crystal  symmetry  case  experimental value  theory  remark  result
MoSe3TeV  No. 156  -  -  optB88-vdW  -  magnetization M 0.1 μB per atom
Al2AsInSb2  No. 156  -  -  DFT-LDA  -  formation enthalpy -0.1 eV/atom
BrCl5Fr2Mn2  No. 38  -  -  r2SCAN meta-GGA  not the ground state  CBM effective mass 1.68 m₀
N3NbTa2  No. 190  -  -  r2SCAN meta-GGA  -  phonon-limited basal-plane resistivity at 300 K 12.53 μΩ·cm; e-ph resistivity at 300 K (I ∥ c) 12.35 μΩ·cm; electron-phonon coupling parameter 0.118; electron mean free path (EMFP) at 300 K 31.54 nm
Ca2MgS3  No. 71  -  -  r2SCAN meta-GGA  -  formation enthalpy -2.2 eV/atom
Ni3N  P6322  +1.2% biaxial strain in the (10-10) plane  -  PET-OMAD-S (machine-learned potential)  -  volume per atom 10 Å³ per atom
Cu3S4Sr  No. 65  -  -  r2SCAN+D3(BJ)-ATM  -  computed bandgap 0.0 eV
GeSe  R-3m  +3.6% shear strain between [1-100] and [11-20]  unstrained GeSe (gamma, hexagonal layered, P63mc): highest zone-centre phonon 269 cm⁻¹ (Raman spectroscopy)  DFT-LDA  without LO-TO splitting  highest optical phonon frequency at Γ 254 1/cm
CdHg3Te4  No. 160  at 0.5 GPa  -  r2SCAN meta-GGA  -  lowest zone-center optical phonon frequency (negative if imaginary) 17.25 1/cm
KNaSb2Zn2  No. 164  -  -  MN15-L  -  mh* (harmonic average over directions) 0.145 m₀
HgK2Se2  No. 139  -  -  r2SCAN meta-GGA  -  CBM effective mass 0.40 m₀
Mg4SSe3  No. 221  uniaxial [110] strain of +1.6%, laterally clamped  -  PET-OMAD-S (machine-learned potential)  -  strain energy Es 1.874 meV per atom; uniaxial stress (tension positive) 1.907 GPa
Ge3Si2Sn3  No. 156  -  -  DFT-LDA  -  lowest zone-center optical phonon frequency (negative if imaginary) 40.28 1/cm
N3Ti2Y  No. 139  -  -  DFT-LDA  -  electronic DOS in a window of about ±0.2 eV centered on the Fermi energy 0.394 states/eV per atom
Se2SnTe2Zn2  No. 3  at 2 GPa  -  HISS  -  computed min. direct gap 0.924 eV
La2ScAlO6  R-3  -  -  r2SCAN+rVV10  -  volume per atom 12 Å³ per atom
Ag2GeMgS2Te2  No. 42  -  -  DFT (PBEsol)  -  lowest zone-center optical phonon frequency (negative if imaginary) 30.89 1/cm
Ba2F2Te2Zn  No. 115  -  -  HSE06 hybrid DFT  -  computed min. direct gap 2.399 eV
AgPd2Zn  No. 225  at 4 GPa  -  MS2  -  computed bandgap 0.0 eV
Cu3Sc2Zn  No. 164  -  -  DFT (PBEsol)  -  ρλ perpendicular to the c-axis 10.99 10⁻¹⁶ Ω m²; ρλ along the c-axis 8.061 10⁻¹⁶ Ω m²; Poisson's ratio (Hill) 0.383; longitudinal sound velocity vl (polycrystalline) 4.709 km/s; polycrystalline shear wave velocity 2.050 km/s; Debye temperature from elastic constants 279.3 K
BaSrAl2Ga2O8  P-3  +1% biaxial strain in the (0001) plane  -  DFT-LDA  -  computed min. direct gap 3.470 eV
anatase-type NOTa  -  -0.75% (001) biaxial strain  -  DFT-LDA  -  mean high-frequency relative permittivity 7.632; isotropically averaged refractive index n(λ → ∞) 2.763; Δn (ne − no) -0.119
AlGaSe3  Cc  -  -  r2SCAN meta-GGA  -  volume per atom 28 Å³ per atom
Ag2In2SeS3  C2  +1% biaxial strain in the (001) plane  -  HSE06 hybrid DFT  -  computed min. direct gap 1.365 eV; strain energy Es 1.016 meV per atom; ⟨σ∥⟩ (tension positive) 0.631 GPa